First-principles data

Compound, Symmetry, Case, Method, Remark, Result, expt.
Au1 In2 Pd8(110) surface, C2/m, slab thickness = 7.7 Å, HISS, -, work function 4.67 eV, -
CaUO4, R-3m, -, GGA-PBEsol, doubtful, electron effective mass 4.17 m_e, -
Ag1 Mg2 Sc3, P4/mmm, -, OFR2, -, density of states within about 0.4 eV of the Fermi level 1.007 states/eV per atom, -
Zr2Al2Si2C5, R-3m, "B substituting for C (4-fold site), 1 in 15", MS-PBEl, -, density of states within about 0.4 eV of the Fermi level 0.113 states/eV per atom, -
Nb3W, R-3m, -, GGA-PBEsol, -, lowest optical phonon at the zone centre (negative if imaginary) 143.1 cm⁻¹, -
Ca1 O6 Ra2 Se1(110) surface, Fm-3m, slab thickness = 8.8 Å, HSE, -, electron affinity 2.90 eV, -
L12 CrPt3, Pm-3m, -, GGA-PBEsol, -, volume 14.4 Å³/atom, volume 14.52 Å³/atom (diffraction)
LaSF, P-6m2, "Cl substituting for F, 1 in 18", r²SCAN, -, lattice constant a 4.170 Å; lattice constant c 4.032 Å; mean distance from the doped site to its 3 nearest neighbours 2.662 Å; change in volume per atom 1.629 %, -
VRuCoPt, Pmmm, "neutral Pt vacancy, 32-atom cell, from the pure elements", r²SCAN, -, formation energy 3.53 eV, -
CdHg3ZnS5, Cm, "neutral Hg vacancy (site 3 of 3), 30-atom cell, from the pure elements", vdW-DF3-opt2, doubtful: it includes the strain energy of another functional's geometry, formation energy 2.28 eV, -
Co7 Ge6 Ti4, Im-3m, "Zn-for-Co substitution (Zn_Co) (4-fold site), 1 in every 14 substituted", N12, -, density of states within about 0.4 eV of the Fermi level 0.791 states/eV per atom, -
Ge1 Sb2 Ti5, C2/c, "In-for-Ge substitution (In_Ge), 1 in every 4 substituted", r²SCAN, -, substitution energy 1.59 eV, -
Au3 K1 Sn3(010) surface, Pmmn, slab thickness = 11.5 Å, r²SCAN, -, mean distance to the nearest neighbour 2.853 Å; distance between the film's outermost nuclei 10.75 Å; shortest distance between two atoms 2.705 Å, -
ScCuIn, P63/mmc, "(11-20) surface, 4.5 Å film", r²SCAN, -, density of states within about 0.2 eV of the Fermi level 0.985 states/eV per atom, -
Ag6 Au7, R-3m, "Pb-for-Ag substitution (Pb_Ag) (16-fold site), 1 in every 24 substituted", rMS-RPBEl, -, density of states within about 0.4 eV of the Fermi level 0.272 states/eV per atom, -
zircon-type HoCrO4, -, -, MS1, -, magnetic moment 0.78 μB/atom, -
Fe2 Ga2 S5, P-3m1, -, r²SCAN+rVV10, not the ground state, magnetic moment 0.89 μB/atom, -
Hg4 Mg1 S8 Zn3, P3m1, "neutral S vacancy (V_S) (site 2 of 8), pure-element reservoirs, 48-atom supercell", GGA-PBEsol, -, formation energy 2.49 eV, -
Au1 Bi2 Pd3 Sb6(0001) surface, R-3, slab thickness = 7.4 Å, r²SCAN+SOC, doubtful, density of states within about 0.2 eV of the Fermi level 0.307 states/eV per atom, -
FePd2Cu, P4/mmm, -, HSE, -, density of states within about 0.4 eV of the Fermi level 0.331 states/eV per atom; spin polarisation near the Fermi level -46.49 %; largest spin moment on one atom 3.534 μB, -
Mo1 S8 Ta2 Zr1, Pmm2, -, HSE, -, density of states within about 0.4 eV of the Fermi level 0.191 states/eV per atom; spin polarisation near the Fermi level 33.74 %; largest spin moment on one atom 0.361 μB, -
CaMg3Zn, P21/m, "(010) surface, 6.4 Å film", r²SCAN+D3(BJ), doubtful, density of states within about 0.2 eV of the Fermi level 0.511 states/eV per atom, -
AlBiS2, R-3m, "(11-20) surface, 8.7 Å film", PET-OMAD-S (machine-learned potential), -, surface energy 0.54 J/m2, -
Bi1 S6 Sc3, P2_1/m, -, GGA-PBEsol, -, computed band gap 1.39 eV, -
In5 P2 Sb3, Cm, "neutral P vacancy (V_P) (site 1 of 2), pure-element reservoirs, 40-atom supercell", LDA, doubtful: it includes the strain energy of another functional's geometry, formation energy 1.90 eV, -
Cr1 N4 Ti3(11-20) surface, R-3m, slab thickness = 7.4 Å, GGA-PBEsol, doubtful, density of states within about 0.2 eV of the Fermi level 0.462 states/eV per atom; spin polarisation near the Fermi level -2.54 %, -
delta-Al3Ni2, -, "Pb-for-Al substitution (Pb_Al) (11-fold site), 1 in every 18 substituted", rev-vdW-DF2, -, density of states within about 0.4 eV of the Fermi level 0.275 states/eV per atom, -
Cu4 Hg1 Se6 Sn2 Te2 Zn1, Cm, -, GAM, doubtful: it includes the strain energy of another functional's geometry, energy of mixing from Cu2HgSnSe3Te and Cu2ZnSnSe3Te in the Cm structure 3.670 meV/atom, -
Ba3 Ca1 O9 Ru2, P-3m1, "Fe-for-Ru substitution (Fe_Ru), Fe doping level: 25%", HSEsol, -, density of states within about 0.4 eV of the Fermi level 0.000 states/eV per atom; net spin moment of the cell 0.000 μB; largest spin moment on one atom 2.647 μB, -
Ba5Mg, C2/m, "(110) surface, 8.3 Å film", GGA-PBEsol, -, surface energy 0.46 J/m2, -
As2 Hf1 Mn4, P4_2/mnm, -, rev-vdW-DF2, -, density of states within about 0.4 eV of the Fermi level 1.028 states/eV per atom; spin polarisation near the Fermi level 6.01 %; largest spin moment on one atom 0.127 μB, -
RbAgS3, -, "(001) film, about 10 Å thick (on the ordered crystal's own axes)", LDA, -, electron affinity 3.43 eV, -